NaVO(PO4) (P21/c): theory against experiment

Volume
- calculated, r2SCAN meta-GGA: 10.98 Å³/atom
- calculated, r²SCAN+U: 10.99 Å³/atom
- lab: 11.10 Å³/atom (293 K, diffraction)